Calculated properties

Crystal & Space group & Case & Functional & Remark & Result & lab value \\
\hline
orthorhombic CdAl$_2$GeN$_4$ & Pmn2$_1$, no. 31 & - & DFT-HSE06 & - & computed band gap 3.41 eV & - \\
CaSn4Te5 & R-3m & - & r²SCAN+rVV10 & - & formation energy per atom -0.58 eV/atom & - \\
spinel zinc gallate & - & - & DFT-HSE06 & - & computed smallest valence-to-conduction band separation at the same k-point 4.61 eV; computed fundamental gap including spin–orbit effects 4.40 eV & - \\
cubic Ba$_4$In$_{10}$Sn$_{13}$ & I$\bar{4}$3m, no. 217 & element: Ba & PBEsol, harmonic & - & PBEsol rms displacement of Ba along one axis at 298 K 0.419 Å & - \\
tetragonal BeSi$_5$C$_4$N$_2$ & P$\bar{4}$m2, no. 115 & - & DFT-HSE06 & - & computed band gap 2.65 eV & - \\
hexagonal CaGeSeO$_6$ & P$\bar{6}$c2, no. 188 & - & DFT-r2SCAN & - & shear modulus G 61 GPa; E 158 GPa & - \\
TlCuSe4 & P212121 & temperature: 300 & Boltzmann equation in r²SCAN+rVV10 & - & average κ$_{lat}$ (r2SCAN+vdW, 300 K) 0.40 W/(m K); smallest principal value of the lattice thermal conductivity tensor at 300 K from the Boltzmann transport equation with r²SCAN 0.28 W/(m K); ratio of largest to smallest principal lattice thermal conductivity at 300 K from the phonon Boltzmann equation at the r²SCAN level 2.18; mean relative phonon linewidth at 300 K (BTE, r2SCAN) 4.80 %; coherence fraction κ$_C$/(κ$_P$ + κ$_C$) at 300 K from r2SCAN BTE calculations 26.00 % & - \\
hexagonal potassium magnesium phosphate & P6$_3$, no. 173 & - & DFT-PBEsol & - & formation energy per atom -2.56 eV/atom & - \\
orthorhombic MgMnGe & Pnma, no. 62 & - & DFT-r2SCAN & - & formation energy per atom -0.21 eV/atom & - \\
rhombohedral BeZr$_6$Cl$_{12}$ & R$\bar{3}$, no. 148 & - & DFT-r2SCAN & - & mean atomic volume 25.8 Å^3/atom & - \\
Rh6Sn5Bi & P31m & (20-21) surface & DFT-r2SCAN & - & surface energy per unit area 1.36 J m⁻² & - \\
LiPdGa & P-3m1 & (10-12) surface & DFT-r2SCAN & - & surface energy per unit area 1.07 J m⁻² & - \\
NdCu2BS4 & P3_121, trigonal & (10-11) face & DFT-r2SCAN & - & surface energy per unit area 0.62 J m⁻² & - \\
Cu4Zn5Al & P4/m & - & DFT-r2SCAN & - & mean atomic volume 12.8 Å^3/atom & - \\
SrHfSnS4 & Pnma & carriers: electrons & HSE06 with spin-orbit coupling where it matters, at 300 K & - & density of states effective mass for electrons m$_{de}$ with the HSE06 hybrid functional 1.24 m0 & - \\
tetragonal ScNb$_5$C$_6$ & P4/mmm, no. 123 & spin-orbit: if heavy & linear response in r²SCAN & - & EPC constant λ 0.96 & - \\
monoclinic YTa$_3$O$_9$ & P2$_1$/m, no. 11 & - & Boltzmann equation in r²SCAN & - & coherence fraction κ$_C$/(κ$_P$ + κ$_C$) at 300 K from r2SCAN BTE calculations 10.06 %; ratio of largest to smallest principal lattice thermal conductivity at 300 K from the phonon Boltzmann equation at the r²SCAN level 1.86; smallest principal value of the lattice thermal conductivity tensor at 300 K from the Boltzmann transport equation with r²SCAN 4.40 W/(m K); mean relative phonon linewidth at 300 K (BTE, r2SCAN) 2.21 %; Tr(κ$_L$)/3 at 300 K from DFT (r2SCAN) and the Boltzmann transport equation 5.87 W/(m K) & - \\
monoclinic Co$_3$Si$_2$P$_4$ & P2$_1$/c, no. 14 & - & DFT-r2SCAN & the magnetic order is undecided & total magnetic moment per atom 0.11 μB per atom & - \\
orthorhombic K$_3$Ta$_2$As & Cmcm, no. 63 & - & DFT-r2SCAN & - & formation energy per atom -0.27 eV/atom & - \\
hexagonal magnesium oxide & P6$_3$/mmc, no. 194 & temperature: 300 & Boltzmann equation in PET-OMAD, on a structure that the potential relaxed and DFT didn't & - & direction-averaged lattice thermal conductivity at 300 K from the phonon BTE with a machine-learning interatomic potential 74.33 W/(m K); κ$_L$ along the highest-κ$_L$ direction (BTE, MLIP, 300 K) 121.17 W/(m K); min. principal κ$_L$ (300 K, BTE, MLIP) 50.91 W/(m K); κ$_L$,max/κ$_L$,min at 300 K (MLIP, BTE) 2.38; isotopically pure mean κ$_L$ at 300 K (MLIP, BTE) 79.73 W/(m K); average phonon broadening relative to mode frequency at 300 K from the BTE with a machine-learning force field 0.76 % & MgO (Fm-3m): thermal conductivity = 36 W/(m K) (filler material) \\
orthorhombic Sc$_5$As$_4$Te & Immm, no. 71 & - & Ziman's formula (on r²SCAN's electron-phonon coupling, with PBEsol's spin-orbit correction) & - & temperature coefficient of the phonon-limited resistivity at 300 K (r2SCAN, with any spin-orbit correction) 0.381 % per K & - \\
rhombohedral Sc$_4$N$_3$ & R$\bar{3}$m, no. 166 & - & DFT-r2SCAN & - & density 3.92 g/cc; E$_{hull}$ (compound itself excluded from the hull) 20 meV per atom; cohesive energy of the solid 6.22 eV/atom; density of states at the Fermi level 0.40 per eV per atom & - \\
orthorhombic Hf$_2$TiPt$_3$Zn$_3$ & Cmcm, no. 63 & - & r²SCAN, with independent particles & - & imaginary refractive index k of the film at 193 nm 2.38; index of refraction of the film at 193 nm 1.86; thickness for OD 3 at 193 nm 45 nm & - \\
tetragonal Mg$_5$PdSi & P4/mmm, no. 123 & - & DFT-r2SCAN & - & total magnetic moment per atom 0.00 μB per atom & - \\
TlGe2PTe4 & R3m & - & DFT-HSE06 & - & computed smallest valence-to-conduction band separation at the same k-point 0.75 eV & - \\
Rb10Pt9S14 & R3m & (0001) surface & DFT-r2SCAN & - & surface energy per unit area 0.10 J m⁻² & - \\
tetragonal KBa$_3$Hf$_2$Nb$_2$O$_{12}$ & P$\bar{4}$m2, no. 115 & - & r²SCAN+rVV10 & - & mean atomic volume 13.8 Å^3/atom & - \\
PbSe2 & Pa-3 & - & r²SCAN+rVV10 & - & mean atomic volume 30.8 Å^3/atom & - \\
alpha-zirconium nitride iodide & Pmmn, no. 59 & temperature: 300, bands: hse06, carriers: electrons, doping: 18 & AMSET without the carriers' screening of phonons (r²SCAN's bands fitted to HSE06's, without spin-orbit coupling) & - & n-type Seebeck coefficient S (n = 10¹⁸ cm⁻³, T = 300 K, AMSET) -429 uV/K; AMSET power factor at 300 K and optimal electron doping 4.5 μW/(cm K²); n-type PF_max at 300 K (AMSET, best axis) 7.2 μW/(cm K²); thermoelectric power factor (PF) anisotropy ratio, best/worst axis, with electron doping optimised for the best axis (AMSET, T = 300 K) 1000; maximum figure of merit zT under electron doping at 300 K using an assumed lattice thermal conductivity 0.13 & - \\
wurtzite silver bromide & - & - & an optimally tuned hybrid with spin-orbit coupling & - & computed band gap 3.60 eV & AgBr (Fm-3m): band gap = 2.5 eV (powder, UV-vis diffuse reflectance) \\
orthorhombic TlCuZn$_2$As$_2$S$_6$ & I222, no. 23 & - & DFT-r2SCAN & - & total magnetic moment per atom 0.00 μB per atom & - \\
orthorhombic ReRuOs & Ama2, no. 40 & - & DFT-r2SCAN & - & mean atomic volume 14.0 Å^3/atom & - \\